First-principles data

Compound, Space group, System, Functional, Remark, Result, lab value
monoclinic barium bismuthate, No. 12, -, PBEsol, -, average volume per atom 16.5 A^3/atom, volume = 16.35 Å³/atom (diffraction)
zinc metastannate, No. 161, +3% (0001) biaxial strain, r²SCAN, -, theoretical Eg^dir 1.781 eV, unstrained ZnSnO3 (R3c): band gap = 3.4 eV
CdAl4, R-3m, +2% uniaxial strain along [11-20], PBEsol, -, unit-cell parameter c 35.86 Å; crystal density 4.202 g/cm³; mean nearest-neighbour distance 2.828 Å; d_min(Al–first shell) 2.804 Å; longest Al bond length in the first coordination shell 3.081 Å; mean ε_trans -0.884 %, -
Eu₂Tl₂In, No. 55, -, PBE+U, -, largest single-site spin moment (m_max) 6.760 μB, -
potassium hexabromoselenate, No. 225, "+2% uniaxial deformation along [110], cell otherwise fixed", PBEsol+D3(BJ), doubtful, conduction-band effective mass 0.26 m0, -
MgTiO3, C2/c, on the lattice of MgGeO3, PBEsol, -, mean nearest-neighbour distance 1.838 Å; Ti-site bond length averaged over the 4 nearest neighbours 1.814 Å, -
NbTaS₂Se₂, No. 156, +1.5% (0001) biaxial strain, PBE+D3(BJ), -, DOS within ~0.2 eV of EF 0.851 states/eV per atom; ΔE vs. the undeformed cell 5.487 meV/atom; mean in-plane stress σ∥ (positive = tensile) 3.097 GPa, -
hafnium silicate, No. 216, -, PBEsol, without LO-TO splitting, highest optical phonon frequency at Γ 1071 1/cm, "HfSiO4 (I41/amd): highest zone-centre phonon = 1022 cm⁻¹ (powder, Raman spectroscopy)"
zincblende indium antimonide, No. 216, -2% [001] uniaxial strain, PBE, -, crystal density 5.477 g/cm³; mean nearest-neighbour distance 2.856 Å; d_min(Sb–first shell) 2.856 Å; longest Sb bond length in the first coordination shell 2.856 Å; mean ε_trans 0.707 %, "unstrained InSb (zincblende, F-43m): density = 5780 kg/m³ (298 K)"
LaRu₃Si₂, No. 191, 4 GPa, r²SCAN, doubtful: it relaxed to a cell whose proportions differ from the given one's by over 8%, average volume per atom 16.3 A^3/atom, LaRu3Si2 (P63/m) at ambient pressure: volume = 16.55 Å³/atom (diffraction)
La2Mn2O3Se2, I4/mmm, -2% uniaxial strain along [100], LDA, -, theoretical Eg^dir 0.707 eV, -
WNb₃, No. 123, -0.8% (100) biaxial strain, revPBE, -, DOS within ~0.2 eV of EF 1.150 states/eV per atom; ΔE vs. the undeformed cell 1.202 meV/atom; mean in-plane stress σ∥ (positive = tensile) -1.620 GPa, -
HfZrGe₂O₈, No. 82, +1% (001) biaxial strain, PBE, doubtful, orientationally averaged effective hole mass (harmonic average) 4.945 m0, -
ferroelectric LiNbO3, R3c, -2% uniaxial strain along [11-20], PBEsol, -, average volume per atom 10.4 A^3/atom, "unstrained LiNbO3 (R3c): volume = 10.62 Å³/atom (293 K, diffraction)"
TiWNi2Si4, P2/m, -, PET-OMat-S (machine-learned potential), -, average volume per atom 13.4 A^3/atom, -
K₂ZnSiSe₄, No. 82, -, PET-MAD-S 1.6 (machine-learned potential), -, average volume per atom 27.9 A^3/atom, -
Sr₂ZrRuO₆, No. 123, -, PBEsol, not the ground state, spin polarisation in the vicinity of the Fermi level 11.09 %, -
lead chloride, -, 2D sheet, LDA, -, conduction-band effective mass 0.38 m0, -
ordered AlP₀.₂₅As₀.₇₅, No. 38, -, PBEsol, -, theoretical Eg^dir 1.291 eV, -
alpha-tungsten trioxide, No. 129, -1.5% (001) biaxial strain, LDA, -, theoretical bandgap 0.54 eV, "unstrained WO3 (monoclinic I (γ-WO3), P21/c): band gap = 2.71 eV (powder, quasi-cubic crystals, mixed {002}, {200}, {020} facets)"
Y2BiO2, I4/mmm, +1.5% biaxial strain in the (001) plane, PET-OMAD-S (machine-learned potential), -, lowest optical phonon frequency at Γ (imaginary shown as negative) 57.00 1/cm, -
NaCl-type holmium nitride, -, -, PET-OMat-S (machine-learned potential), -, average volume per atom 14.5 A^3/atom, volume = 14.47 Å³/atom (diffraction)
InGa₂P₃, No. 156, -3% [0001] uniaxial strain, PBEsol, -, lattice parameter a 3.976 Å; unit-cell parameter c 9.424 Å; crystal density 4.469 g/cm³; mean nearest-neighbour distance 2.358 Å; d_min(In–first shell) 2.469 Å; longest In bond length in the first coordination shell 2.502 Å, -
NiFe, No. 166, -, r²SCAN, -, magnetic moment per atom 1.71 μ_B/atom, "NiFe (alloy, Fm-3m): saturation moment per atom = 1.64 μB (magnetic induction)"
diamond cubic silicon, No. 227, -, PBE0, -, theoretical bandgap 1.80 eV, "band gap = 1.12 eV (cubic, 298 K)"
ordered Si₀.₅Ge₀.₅O₂, No. 65, -, PBEsol, without LO-TO splitting, highest optical phonon frequency at Γ 856 1/cm, -
CuSn₂ZnO₄, No. 99, 4 GPa, r2SCAN+rVV10, -, average volume per atom 13.1 A^3/atom, -
Mo6IrPt, Pm-3, -, PBE, without LO-TO splitting, highest optical phonon frequency at Γ 258 1/cm, -
Ca₂PI, No. 166, -, PBE+D3(BJ), -, theoretical Eg^dir 1.820 eV, -
CrTiCN, No. 8, +1% (001) biaxial strain, MACE-MPA-0 (machine-learned potential), -, ΔE vs. the undeformed cell 2.095 meV/atom; mean in-plane stress σ∥ (positive = tensile) 3.823 GPa, -
TaMoO₄, No. 65, -, PBEsol, -, DOS within ~0.2 eV of EF 0.534 states/eV per atom, -
NaLiBi₂O₆, No. 146, -, PBE, doubtful, direction-averaged optical dielectric constant 7.458; n∞ (orientational average) 2.731, -